Computed values

crystal  symmetry  case  theory  remark  result  observed
α-RbAlF₄  P4/mbm  (1 0 0) surface plane, 10.4 Å slab  GGA-PBEsol  doubtful: it includes the strain energy of another functional's geometry  surface energy σ 0.47 J/m^2  -
FeNi₂  P2/m  -  GGA-PBEsol  -  enthalpy of formation -0.04 eV per atom  -
TaNbO5  Cm  (010) surface, 9.6 Å film  AM05  -  valence band maximum below the vacuum level 5.89 eV  -
TiVMo2S8  P-1  -  rVV10  -  V/N 18.4 A^3/atom  -
Sc₂ZnSnO₆  R3  N_O (site 2 of 2), doped with 16.7% nitrogen  HSE03  -  calculated gap between the highest occupied and lowest unoccupied levels 1.893 eV; total spin moment ms of the cell 1 μ_B; largest local magnetic moment (spin contribution) 0.560 μ_B  -
HfNbO₄  Pmmn  (0 1 0) surface plane, 5.4 Å slab  r²SCAN  -  N(E) within ~0.2 eV of EF 0.320 states/eV per atom  -
NaCl-type CdS  -  (0 0 1) surface plane, 13.6 Å slab  LAK  doubtful: it includes the strain energy of another functional's geometry  surface energy σ 0.30 J/m^2  -
NiRu3Si8  Pm-3m  -  r²SCAN  -  V/N 14.4 A^3/atom  -
Ge  -  (1 1 1) surface plane, 6.7-Å-thick slab passivated with hydrogen  r²SCAN  -  valence band maximum below the vacuum level 4.83 eV  -
half-Heusler YPtSb  -  (1 1 0) surface plane, 6.9 Å slab  r²SCAN  -  surface energy σ 1.25 J/m^2  -
CdI2-type PtSe₂  -  nanosheet, 1-layer  LDA  -  conduction band minimum below the vacuum level 4.61 eV  -
Ti  Fm-3m  (001) surface, 10.3 Å film  GGA-PBE  -  surface energy σ 1.60 J/m^2  Ti (P63/mmc): mean surface energy 1.7 J/m²
GaAlO₃  R3c  (112̄0) surface plane, 9.8 Å slab  GGA-PBEsol  -  surface energy σ 1.80 J/m^2  -
GaSe  C2/m  nanosheet, 2L  LDA  -  valence band maximum below the vacuum level 5.24 eV  GaSe (phase not stated): ionisation energy 5.4 eV
ScInGa₂O₆  R3  -  LDA  doubtful: it includes the strain energy of another functional's geometry  enthalpy of formation -2.51 eV per atom  -
ordered Ba₀.₅Sr₀.₅Hf₀.₅Ti₀.₅O₃  I4̄  Ta_Ti, 1/4 substitution  MACE-MPA-0 (machine-learned potential)  -  energy of substitution 0.05 eV  -
NiAs-type VP  -  -  GGA-PBEsol  -  a 3.094 Å; c lattice constant 6.269 Å; density ρ 5.234 g cm⁻³; mean nearest-neighbour (NN) spacing 2.377 Å; minimum interatomic distance 2.377 Å  a = 3.18, c = 6.22 Å (NiAs type), density 4.993 g/cm³ (X-ray)
Ta₂NbC₃  P3̄m1  (101̄0) surface plane, 10.9 Å slab  GGA-PBE  -  workfunction 3.94 eV  -
Mo  Im-3m  (110) surface, 11.2 Å film  optB86b-vdW  -  workfunction 4.70 eV  work function 4.95 eV ((110) face)
PbSiGe2  P-4m2  B substituting for Si, 1 in 8  r²SCAN  -  N(E) within ~0.4 eV of EF 0.145 states/eV per atom  -
ordered Ge₀.₁₂₅Si₀.₈₇₅  R3m  Ga_Si (site 1 of 7), 1/28 substitution  GGA-PBEsol  -  energy of substitution 0.44 eV  -
K2PtCl6-type Rb₂TeCl₆  -  (1 1 1) surface plane, 6.1 Å slab  r²SCAN  -  conduction band minimum below the vacuum level 3.32 eV  -
ordered PbSe₀.₂₅S₀.₇₅  -  nanosheet  GGA-PBE  doubtful  valence band maximum below the vacuum level 4.46 eV  -
α-quartz SiO₂  P3₂21  (101̄0) surface plane, 11.4 Å slab  r²SCAN  -  valence band maximum below the vacuum level 7.69 eV  SiO2 (amorphous): ionisation energy 9.4 eV
TaTi₃Si₄  Pmmm  neutral Ti_Ta, 32-atom supercell, referenced to the pure elements  PET-MAD-S 1.6 (machine-learned potential)  -  formation energy E_f -0.66 eV  -
ordered Rb₀.₅Na₀.₅HO  Pm  Ba_Rb, 1/6 substitution  GGA-PBE  -  a 4.255 Å; b lattice parameter 4.159 Å; c lattice constant 6.176 Å; mean dopant-site bond length (CN = 15) 3.084 Å; change in cell volume per atom 0.832 %  -
ordered Cd₀.₂₅Zn₀.₇₅S  -  slab cut parallel to the (112̄0) plane, ~8 Å thick, indexed on the ordered crystal's axes  HSE06@PBE  -  calculated electronic band gap 3.31 eV  -
Ge2SbGaTeSe4  P3m1  -  LDA  doubtful: it includes the strain energy of another functional's geometry  enthalpy of formation -0.19 eV per atom  -
Li₂NbBiO₆  R3̄  P_O, doped with 16.7% phosphorus  HSE06@PBE  -  calculated maximum gap around the Fermi energy 1.578 eV; calculated gap between the highest occupied and lowest unoccupied levels 1.578 eV; total spin moment ms of the cell 1 μ_B; largest local magnetic moment (spin contribution) 0.280 μ_B  -
SrLaGaO₄  I4mm  (1 0 0) surface plane, 5.8 Å slab  GGA-PBE  -  valence band maximum below the vacuum level 4.06 eV  -
TiO  P6̄2m  -  GGA-PBEsol  doubtful  N(E) within ~0.2 eV of EF 0.135 states/eV per atom  -
WGeSi  I4mm  (1 1 0) surface plane, 6.9 Å slab  rev-vdW-DF2  -  workfunction 4.58 eV  -